When InSbF6 in C2/m is calculated with PBEsol (remark: doubtful), the direction-averaged hole mass mh (harmonic mean) is 1.154 mₑ. When ScAcSeO6 in P312 (at the lattice parameters of AcScTeO6) is calculated with r²SCAN, the total (electronic + ionic) dielectric constant is 17.6. We ran WC on GaAgTi in Amm2 (remark: doubtful: it includes the strain energy of another functional's geometry) and found that its formation energy per atom is -0.24 eV/atom. We ran MACE-MPA-0 (machine-learned potential) on MgZn2In2Se6 in P1 (+1% biaxial strain in the (100) plane) (remark: without LO-TO splitting) and found that its highest-frequency Γ mode without LO–TO splitting is 276 1/cm. When In2Al2NAsSb2 in Fmm2 is calculated with MACE-MPA-0 (machine-learned potential) (remark: doubtful: it relaxed to a cell whose proportions differ from the given one's by over 8%), the volume is 24.6 Å³/atom. When hexagonal FeGe in P6/mmm (+1.5% biaxial strain in the (10-10) plane) is calculated with LDA, the magnetization M is 0.85 μB/atom. As measured, unstrained FeGe (cubic B20, P213) has a saturation moment per atom of 0.5 μB. We ran PBEsol on ScRbTe2 in R-3m and found that its direction-averaged hole mass mh (harmonic mean) is 0.267 mₑ, its Voigt–Reuss–Hill shear modulus is 19.33 GPa, its VRH Young's modulus is 48.47 GPa, its C11 is 59.28 GPa and its C12 is 17.18 GPa. We ran LDA on LuAsO4 in P4/nbm and found that its calculated smallest direct gap is 3.186 eV. When Hf3Ge3N8 in R-3m ((11-20)-plane biaxial strain: +3%) is calculated with r²SCAN, the elastic strain energy is 25.53 meV per atom and the direction-averaged in-plane stress σip (positive for tension) is 11.36 GPa. We ran HSE06 on Zn6CuMn in P4/mmm ((001)-plane biaxial strain: +2%) and found that its volume is 14.5 Å³/atom. When InAgTi in P63/mmc is calculated with PBEsol (remark: without LO-TO splitting), the highest-frequency Γ mode without LO–TO splitting is 197 1/cm. We ran rev-vdW-DF2 on SnInAg2Sb2 in R3m and found that its formation energy per atom is 0.09 eV/atom. When HgCd4SeTe4 in R3m is calculated with r²SCAN, the volume is 34.0 Å³/atom. We ran OFR2 on TiSe2 in P63mc ((0001)-plane biaxial strain: +1.6%) and found that its density of states within about 0.2 eV of the Fermi energy is 0.285 states/eV per atom. We ran rSCAN on TiYC in P4/nmm (remark: doubtful: it includes the strain energy of another functional's geometry) and found that its formation energy per atom is -0.37 eV/atom. When Zn5Cd2BeS8 in R3m is calculated with HSE06, the formation energy per atom is -0.90 eV/atom. When Ga3In3N4Sb2 in P3m1 is calculated with PET-MAD-S 1.6 (machine-learned potential), the volume is 18.7 Å³/atom. When Y3SbAsSe in C2 is calculated with HSE12s, the density of states within about 0.4 eV of the Fermi energy is 0.263 states/eV per atom and the Y3Sb2Se–Y3As2Se mixing energy (Immm endmembers as reference) is 16.78 meV per atom. When PtIr in R-3m (at the lattice parameters of IrRh) is calculated with LDA, the ρλ figure of merit for basal-plane transport is 4.149 10⁻¹⁶ Ω m² and the ρ0λ along c is 3.686 10⁻¹⁶ Ω m². We ran PET-OMat-S+D3(BJ) (machine-learned potential) on ordered Mg0.5Hg0.5Te in P-4m2 ((001)-plane biaxial strain: +1%) and found that its min. optical phonon freq. at Γ (imag. as negative) is 27.49 1/cm. When defect chalcopyrite HgAl2Se4 in I-4 is calculated with LDA, the formation energy per atom is -0.67 eV/atom. We ran GLLB-SC on MgHgS2 in R-3m and found that its calculated bandgap energy is 3.04 eV. We ran r²SCAN on AuTi4C2Sb in P-6m2 and found that its phonon-limited in-plane resistivity ρab at 300 K is 31.39 μΩ·cm, its phonon resistivity ρph parallel to c at T = 300 K is 45.40 μΩ·cm, its total EPC strength λ is 0.371 and its average distance an electron travels between collisions at 300 K is 5.194 nm. We ran BLYP on GaAlSc2N4 in C2/m ((001)-plane biaxial strain: +1.2%) and found that its elastic strain energy is 2.291 meV per atom and its direction-averaged in-plane stress σip (positive for tension) is 2.683 GPa.